According to PET-OMat-S (machine-learned potential), Fe2SnGe [P-6m2, hexagonal] has a cell volume per atom of 16.3 Å^3/atom.

At the PW91 level, BaMg2Pb2 [P4/nmm, tetragonal] (remark: doubtful) shows a density of electronic states g(E) within roughly 0.4 eV on either side of the Fermi level of 0.249 states/eV per atom.

At the GGA-PBE level, Pb replacing Ga in GaAl5N6 [R3, rhombohedral] (on 1 of 4 sublattice sites) shows a net magnetic moment of the simulation cell (spin only) of 0.996 μB and a largest local magnetic moment (spin contribution) of 0.157 μB.

At the PBE+D3(BJ) level, Pb replacing In (site 1 of 2) in In2Ga2SSe3 [P3m1, trigonal] (x_Pb = 25%) (remark: doubtful) shows a net magnetic moment of the simulation cell (spin only) of 0.219 μB and a largest local magnetic moment (spin contribution) of 0.042 μB.

According to HSE03, the (11-20) surface of Pb2SeTe [R-3m, rhombohedral] (t_film = 4.4 Å) has a calculated minimum direct energy gap of 1.739 eV. In the lab, bulk PbSe0.5Te0.5 (alloy, Fm-3m) shows a band gap of 0.3 eV (300 K, optical gap).

According to PW91, K3B2Ta2NbO12 [Amm2, orthorhombic] has a calculated largest eigenvalue gap in the neighborhood of the Fermi level of 2.367 eV and a calculated HOMO-LUMO gap of 2.367 eV.

According to GGA-PBE, the (001) surface of orthorhombic iron ditelluride (t_film = 9.7 Å) has a work function of 4.78 eV.

According to r²SCAN, the (111) surface of δ-titanium dihydride (t_film = 12.8 Å) has a density of electronic states g(E) within roughly 0.2 eV on either side of the Fermi level of 0.625 states/eV per atom.